Boltzmann equation in PET-MAD, on a structure that the potential relaxed and DFT didn't run on 1T-HfSe₂ (P3̄m1), temperature: 300 finished: off-diagonal fraction κOD/κL at 300 K (phonon Boltzmann transport, MLFF) = 1 %, 4-phonon scattering normalised by total scattering for heat-transporting modes at 300 K (phonon Boltzmann equation, MLFF) = 12 %, MLIP-BTE mean free path Λ50 at 50% thermal conductivity accumulation at 300 K = 57.3 nm
GW (G₀W₀@r2SCAN) run on CdZn4S5 (P3m1) finished: calculated band-gap energy = 2.91 eV; vs observed: CdZn4S5 (alloy, F-43m): band gap = 3.25 eV (film, 190 nm, optical absorption)
DFT (r2SCAN) run on K₂O₂ (Immm) finished: electron DOS mass = 1.27 m₀, effective electron mass mn* in the direction of lowest mass = 0.72 m₀, electron effective mass in the heaviest direction = 0.90 m₀, splitting between the lowest and next conduction bands at the conduction band minimum = 2.58 eV, hole DOS mass = 6.80 m₀, smallest principal effective mass of holes = 4.25 m₀
DFT (r2SCAN) run on AlCTi₃ (Pm3̄m) finished: fraction of incident solar radiation absorbed by a flat surface = 50 %, −Re(ε)/Im(ε) at a wavelength of 450 nm = 0.16, R at 450 nm = 56 %, difference in %R between polarizations (λ = 450 nm) = 0 points
DFT-PBEsol run on TiSiS (I4/mmm) finished: crystallographic density Dx = 4.11 g/cm³, density of states at the Fermi level = 0.62 per eV per atom
DFT-PBEsol run on BiLiSb₂ (P4/mmm), wavelength: 300, thickness: 10 finished: lowest principal plasma energy = 6.99 eV, optical transmission window width above the lowest-energy plasmon = 0.00 eV, R at 300 nm = 52 %, −Re(ε)/Im(ε) at a wavelength of 300 nm = 1.25, CIELAB lightness = 97, CIELAB a* = 0.00
hybrid DFT (HSE06) run on BiKO₆Ti₂ (R3) finished: cell volume per atom = 12.4 Å³/atom
the Bethe-Salpeter equation (on r2SCAN's bands) run on Cl₆GeK₂Mg (Fm3̄m) finished: S1 exciton binding energy (BSE) = 0.622 eV, splitting between the lowest singlet and the lowest bright exciton = 0.000 meV, total oscillator strength of the lowest bright exciton = 4.21 per nm³, oscillator strength f of the lowest-energy bright exciton, maximized over light polarization = 4.2 per nm³, E(S1) − E(T1) = 949.1 meV
DFT (r2SCAN) run on MgTe₃Th (Cmcm) finished: magnetic moment per atom = 0.00 μB per atom
r2SCAN+rVV10 run on BaTe₆ (P4/mmm) finished: fraction of incident solar radiation absorbed by a flat surface = 26 %, −Re(ε)/Im(ε) at a wavelength of 633 nm = 7.27, R at 633 nm = 65 %
r2SCAN+rVV10 run on BiK (Pmma) finished: cell volume per atom = 34.5 Å³/atom
DFT (r2SCAN) run on BaCdSi (P6₃/mmc) finished: formation energy = -0.44 eV/atom
PBEsol, Reuss's bound at 300 K run on Ge₁₂Pt₄U (Im3̄) finished: BR (300 K, PBEsol) = 116.9 GPa
hybrid DFT (HSE06) run on AuGeSb₂Se₅ (P2/m) finished: calculated lowest direct bandgap = 0.62 eV
DFT (r2SCAN) run on TlSe-type InKS₂ finished: calculated band-gap energy = 2.70 eV
linear response in PBEsol run on PbSeTh (P4/nmm) finished: electron-phonon coupling constant = 0.22
DFT (r2SCAN) run on LiTe₂ (P3̄m1) finished: magnetic moment per atom = 0.00 μB per atom
DFT (r2SCAN) run on LiYO2 (R-3m) finished: crystallographic density Dx = 4.35 g/cm³, E_compound − E_competing phases = 106 meV atom⁻¹, cohesive energy per atom = 5.91 eV/atom; vs observed: LiYO2 (phase not stated): density = 4.12 g/cm³
DFT (r2SCAN) run on Cd₂Na₃O₆Ta (C2/m) finished: formation energy = -2.06 eV/atom
rev-vdW-DF2 run on I₂SeSn₂ (R3̄m) finished: magnetic moment per atom = 0.00 μB per atom
r2SCAN+rVV10 run on CsSn2I5 (I4/mcm) finished: CBM effective mass = 0.31 m₀
hybrid DFT (HSE06) run on B₂Cd₂O₅ (P1̄) finished: calculated band-gap energy = 4.41 eV
r2SCAN+rVV10 run on NaO₈Re₂Tl (P3̄m1) finished: cell volume per atom = 18.8 Å³/atom
DFT (r2SCAN) run on AsRuSb (P2₁/c) finished: cell volume per atom = 19.1 Å³/atom